Simulation summary

Task: estimate the DD-RSH-CAM result for HMnNiO3 (Cmc21).
Answer: calculated widest gap near the Fermi level 4.883 eV, calculated gap between filled and empty levels 4.883 eV and largest spin moment on one atom 3.586 μB

Q: What does DD-RSH-CAM give for thortveitite (Sc2Si2O7)?
A: The calculated widest gap near the Fermi level is 8.659 eV and the calculated gap between filled and empty levels is 8.659 eV.

Task: estimate the SCAN+rVV10 result for K2SiP2 (Ibam).
Answer: calculated widest gap near the Fermi level 1.489 eV and calculated gap between filled and empty levels 1.489 eV

Q: What does DD-RSH-CAM give for substitutional Pt on the Cu site (Pt_Cu) in tetragonal SrCu2O4 (I4_1/a) (1/8 substitution) (remark: doubtful)?
A: The calculated widest gap near the Fermi level is 1.438 eV.

Task: estimate the GW (G₀W₀@r2SCAN) result for Ga3P2As (R3).
Answer: calculated widest gap near the Fermi level 1.963 eV and calculated gap between filled and empty levels 1.963 eV

Task: estimate the r²SCAN result for substitutional C on the N site (C_N) (site 7 of 7) in monoclinic In3GaAl3N7 (Cm) (1/21 substitution).
Answer: calculated widest gap near the Fermi level 0.519 eV and calculated gap between filled and empty levels 0.519 eV

Q: What does HSEsol give for a neutral Si monovacancy (V_Si) in trigonal K2SiH6 (P-3m1) (supercell of 54 atoms)?
A: The calculated widest gap near the Fermi level is 2.510 eV and the calculated gap between filled and empty levels is 2.510 eV.

Task: estimate the HSE06 result for triclinic In2Ga5P2As5 (P1).
Answer: calculated widest gap near the Fermi level 1.302 eV and calculated gap between filled and empty levels 1.302 eV

As measured, Hg3AsS4Cl (P63mc) has a band gap of 2.41 eV (optical absorption).
Task: estimate the DD-RSH-CAM result for Hg3AsS4Cl (P63mc).
Answer: calculated widest gap near the Fermi level 2.916 eV and calculated gap between filled and empty levels 2.916 eV

Q: What does PBE0 give for Ge substituting for Sn (6-fold site) in CaSn2O4 (Imma) (1 in 8)?
A: The calculated widest gap near the Fermi level is 2.926 eV and the calculated gap between filled and empty levels is 2.926 eV.

Task: estimate the r2SCAN+D3(BJ) result for a neutral P monovacancy (V_P) (site 3 of 8) in monoclinic ordered In0.375Ga0.125Al0.5P (Pm) (supercell of 32 atoms).
Answer: calculated widest gap near the Fermi level 0.782 eV and calculated gap between filled and empty levels 0.000 eV

Task: estimate the r2SCAN+rVV10 result for substitutional Ge on the Si site (Ge_Si) (4-fold site) in cubic Co3Si7 (Im-3m) (1/28 substitution).
Answer: calculated widest gap near the Fermi level 0.249 eV and calculated gap between filled and empty levels 0.249 eV

Q: What does HSE06 give for substitutional P on the O site (P_O) (next to 1 Ge) in hexagonal Bi2Ge3O9 (P6_3/m) (1/18 substitution) (remark: doubtful)?
A: The calculated widest gap near the Fermi level is 1.918 eV.

Experimentally, undoped MgSe (zinc blende, F-43m) has a band gap of 4.05 eV (300 K).
Q: What does DD-r2SCANH give for Si substituting for Mg in zinc-blende MgSe (F-43m) (12.5% Si)?
A: The calculated widest gap near the Fermi level is 2.078 eV and the calculated gap between filled and empty levels is 2.078 eV.

Q: What does r2SCAN+D3(BJ) give for a neutral Li interstitial in SrLa2RuO6 (R-3) (30-atom cell) (remark: doubtful)?
A: The calculated widest gap near the Fermi level is 1.217 eV.

Task: estimate the DD-r2SCANH result for a neutral Mg-on-Sc antisite (site 1 of 2) in Mg3Sc2SiO8 (Cm) (28-atom cell).
Answer: calculated widest gap near the Fermi level 3.505 eV, calculated gap between filled and empty levels 3.323 eV, net spin moment of the cell 1 μB and largest spin moment on one atom 0.798 μB

Q: What does HSE06 give for As substituting for S (next to 2 Hg and 2 Zn) in Cd2Hg2ZnS5 (I-4m2) (4% As)?
A: The calculated widest gap near the Fermi level is 1.180 eV and the calculated gap between filled and empty levels is 0.000 eV.

Measurements on ZnTe (P63mc) find a band gap of 2.3 eV (nanostructure, micro-photoluminescence of single nanowires at room temperature).
Q: What does DSH give for Sc substituting for Zn in wurtzite ZnTe (P63mc) (1 in 18) (remark: doubtful: the step to a band edge, which was taken from another method's bands, may not hold here)?
A: The calculated widest gap near the Fermi level is 2.154 eV.

Q: What does N12-SX give for substitutional S on the Se site (S_Se) (6-fold site) in a sheet of Bi2Se2Te (1/14 substitution)?
A: The calculated widest gap near the Fermi level is 1.557 eV and the calculated gap between filled and empty levels is 1.557 eV.

Task: estimate the r2SCAN+D3(BJ)-ATM result for substitutional Sn on the Al site (Sn_Al) (site 5 of 6) in monoclinic Al3P2As (Pm) (1/12 substitution).
Answer: calculated widest gap near the Fermi level 1.607 eV and calculated gap between filled and empty levels 0.000 eV

Measurements on undoped BiTaO4 (P-1) find a band gap of 3.06 eV (powder, UV-vis diffuse reflectance).
Task: estimate the HSE06 result for substitutional As on the Ta site (As_Ta) (site 2 of 2) in triclinic BiTaO4 (P-1) (12.5% As substitution).
Answer: calculated widest gap near the Fermi level 4.286 eV and calculated gap between filled and empty levels 4.286 eV

Q: What does HSE06 give for a neutral As monovacancy (V_As) (site 3 of 4) in rhombohedral Ga2AlAs3 (R3) (supercell of 48 atoms) (remark: doubtful)?
A: The calculated widest gap near the Fermi level is 1.287 eV, the net spin moment of the cell is 0.250 μB and the largest spin moment on one atom is 0.022 μB.

Q: What does HSE06 give for a neutral F interstitial (F_i) in monoclinic In3Ga4P5As2 (Cm) (supercell of 42 atoms) (remark: doubtful)?
A: The calculated widest gap near the Fermi level is 1.001 eV, the net spin moment of the cell is 0.000 μB and the largest spin moment on one atom is 0.000 μB.

When undoped LaNbO4 (monoclinic fergusonite, C2/c) is measured, the band gap is 4.35 eV (powder, UV-vis diffuse reflectance).
Q: What does HSE06 give for substitutional Rh on the Nb site (Rh_Nb) in tetragonal LaNbO4 (I4_1/a) (1/8 substitution) (remark: doubtful)?
A: The calculated widest gap near the Fermi level is 2.735 eV.

Task: estimate the PBE0 result for substitutional Mg on the Cd site (Mg_Cd) (next to 1 Se and 3 Te) in trigonal ordered CdSe0.5Te0.5 (P3m1) (1/16 substitution).
Answer: calculated widest gap near the Fermi level 1.758 eV and calculated gap between filled and empty levels 1.758 eV

Q: What does HSE06 give for substitutional Y on the Cd site (Y_Cd) in tetragonal CdIn2O4 (I4_1/amd) (1/4 substitution)?
A: The calculated widest gap near the Fermi level is 2.378 eV and the calculated gap between filled and empty levels is 0.000 eV.

Q: What does HSE06 give for a neutral Se monovacancy (V_Se) (next to 4 Zn) in rhombohedral Be2Zn3S3Se2 (R3m) (supercell of 70 atoms)?
A: The calculated widest gap near the Fermi level is 3.489 eV and the calculated gap between filled and empty levels is 3.489 eV.

Q: What does HSE06 give for substitutional C on the Zn site (C_Zn) in spinel ZnGa2O4 (Fd-3m) (1/4 substitution)?
A: The calculated widest gap near the Fermi level is 2.425 eV and the calculated gap between filled and empty levels is 1.577 eV.

Q: What does HSE06 give for substitutional vanadium on the Mo site (site 2 of 3) in orthorhombic ordered W0.25Mo0.75S0.5Se1.5 (Pmm2) (1/6 substitution)?
A: The calculated widest gap near the Fermi level is 0.911 eV and the calculated gap between filled and empty levels is 0.000 eV.

Task: estimate the DD-PBE0 result for neutral Tl on the Na site (Tl_Na) in cubic Fr2NaTlCl6 (Fm-3m) (supercell of 40 atoms) (remark: doubtful).
Answer: calculated widest gap near the Fermi level 3.577 eV

As measured, undoped TiO2 (phase not stated) has a band gap of 3.0 eV (298 K).
Q: What does DD-PBE0 give for substitutional Ca on the Ti site (Ca_Ti) in ramsdellite TiO2 (Pnma) (12.5% Ca substitution) (remark: doubtful)?
A: The calculated widest gap near the Fermi level is 2.110 eV.

Q: What does AM05 give for neutral In on the Mg site (In_Mg) in orthorhombic MgInBr3 (Pnma) (supercell of 40 atoms)?
A: The calculated widest gap near the Fermi level is 0.907 eV and the calculated gap between filled and empty levels is 0.000 eV.